Simulation summary

Rh-Pt-Zn compound RhPtZn$_{2}$ [Fm$\bar{3}$m] by DFT (r2SCAN) → enthalpy of formation -0.58 eV atom⁻¹
titanium silicide (Ti$_{4}$Si) [Fmmm] by DFT (r2SCAN) → magnetic moment per atom 0.03 μB per atom
Nb-Pd-Sn compound Nb$_{2}$PdSn$_{2}$ [Pnma] by DFT (r2SCAN) → enthalpy of formation -0.22 eV atom⁻¹
YHf3N5 [P63/mmc] by DFT (r2SCAN) → crystal density 9.66 g/cm^3, E$_{hull}$ (compound itself excluded from the hull) 115 meV atom⁻¹, E$_{coh}$ per atom 7.04 eV atom⁻¹
Mn-Co-Al compound Mn$_{2}$Co$_{2}$Al$_{3}$ [I4/mmm], (107) slab by DFT (r2SCAN) → surface formation energy 1.90 J m⁻²
yttrium gold oxide (YAu$_{3}$O$_{6}$) [C2/m] by DFT (r2SCAN) → crystal density 9.14 g/cm^3, E$_{hull}$ (compound itself excluded from the hull) -21 meV atom⁻¹, E$_{coh}$ per atom 4.28 eV atom⁻¹
strontium manganese gallium oxide (SrMnGa$_{2}$O$_{6}$) [Pnma] by r²SCAN+U → enthalpy of formation -2.30 eV atom⁻¹
B2O2S [P-1] by r²SCAN+rVV10 → magnetic moment per atom 0.00 μB per atom
magnesium tungsten nitride (MgWN$_{2}$) [P6$_{3}$/mmc] by DFT (r2SCAN) → crystal density 10.13 g/cm^3, E$_{hull}$ (compound itself excluded from the hull) -198 meV atom⁻¹, E$_{coh}$ per atom 5.89 eV atom⁻¹
trigonal GaNbSbO5 [No. 164] by r²SCAN+rVV10 → crystal density 5.07 g/cm^3, E$_{hull}$ (compound itself excluded from the hull) 282 meV atom⁻¹, E$_{coh}$ per atom 5.35 eV atom⁻¹, DOS at E$_{F}$ 0.17 per eV per atom
cobalt gold molybdenum telluride (CoAu$_{2}$Mo$_{2}$Te$_{5}$) [P2$_{1}$/m] by r²SCAN+rVV10 → mean atomic volume 22.6 Å3/atom
lanthanum molybdenum oxide (La$_{2}$MoO$_{6}$) [I$\bar{4}$2m], (103) slab by DFT (r2SCAN) → surface formation energy 0.59 J m⁻²
indium boride (In$_{6}$B) [Pm] by DFT (r2SCAN) → crystal density 6.91 g/cm^3, E$_{coh}$ per atom 2.88 eV atom⁻¹, DOS at E$_{F}$ 0.39 per eV per atom
lanthanum cobalt silicide (LaCo$_{6}$Si$_{6}$) [C2/m] by DFT (r2SCAN) → calculated band-gap energy 0.00 eV
barium tungsten oxide (Ba$_{3}$WO$_{6}$) [P2$_{1}$/c] by DFT (r2SCAN) → enthalpy of formation -2.92 eV atom⁻¹
LaYH4 [P4/nmm] by DFT (r2SCAN) → magnetic moment per atom 0.00 μB per atom
Mn5OsIrGa [Pmm2] by r²SCAN with spin-orbit coupling, self-consistent → MAE per unit volume K in r2SCAN with self-consistent spin-orbit coupling 11.89 MJ/m³, self-consistent r2SCAN magnetic anisotropy energy per magnetic atom 1.647 meV
AlMoSiO5 [Pmc21] by DFT (r2SCAN) → maximum on-site magnetic moment 1.24 μ_B, saturation magnetisation μ_0M_s 0.00 T, ferromagnetic stabilization energy relative to the lowest competing magnetic order -335 meV per magnetic atom
Mo2Sb2Te [Pbcn], no spin by r²SCAN+rVV10 → mean atomic volume 20.5 Å3/atom
copper silver phosphide (Cu$_{2}$AgP$_{2}$) [P2$_{1}$/c] by r²SCAN+rVV10 → crystal density 6.56 g/cm^3, E$_{hull}$ (compound itself excluded from the hull) 91 meV atom⁻¹, E$_{coh}$ per atom 3.73 eV atom⁻¹, DOS at E$_{F}$ 0.25 per eV per atom
magnesium iridium oxide (Mg$_{3}$IrO$_{5}$) [C2/m], no spin by DFT (r2SCAN) → crystal density 6.18 g/cm^3, E$_{coh}$ per atom 5.13 eV atom⁻¹
Au-In-Sn compound AuIn$_{2}$Sn [P$\bar{3}$m1] by DFT (PBEsol) → magnetic moment per atom 0.00 μB per atom
V2MoSe6 [P3m1] by r²SCAN+rVV10 → mean atomic volume 20.6 Å3/atom
Cu2Ni5O8 [P4/mnc] by r²SCAN+U → mean atomic volume 9.7 Å3/atom
orthorhombic CoTe$_{2}$ by DFT (r2SCAN) → maximum on-site magnetic moment 1.17 μ_B, saturation magnetisation μ_0M_s 0.17 T, modulus of the electron spin polarization P(E$_{F}$) 100 %, ferromagnetic stabilization energy relative to the lowest competing magnetic order 86 meV per magnetic atom
indium carbide (In$_{4}$C) [P$\bar{1}$] by DFT (r2SCAN) → enthalpy of formation 0.01 eV atom⁻¹
manganese cobalt germanide (Mn$_{4}$CoGe) [P4$_{2}$/mmc], (210) slab by DFT (r2SCAN) → surface formation energy 1.46 J m⁻²
CuFeRh2O5 [P-6m2] by LDA+U, by the generalised Bloch theorem → spin-spiral period length 2π/q via the generalized Bloch theorem (GBT) 5 Å
P$_{2}$O$_{5}$ [Pmn2$_{1}$] by r²SCAN+rVV10 → mean atomic volume 13.8 Å3/atom; vs expt.: P2O5 (Pnma): volume 11.50 Å³/atom (233 K, diffraction)
erbium manganese oxide (Er$_{6}$Mn$_{5}$O$_{18}$) [P2$_{1}$/c] by r²SCAN+U → enthalpy of formation -3.07 eV atom⁻¹
LaCo2Ir2B4 [P-4] by DFT (r2SCAN) → enthalpy of formation -0.51 eV atom⁻¹
yttrium carbide (YC) [Pna2$_{1}$] by r²SCAN+rVV10 → magnetic moment per atom 0.00 μB per atom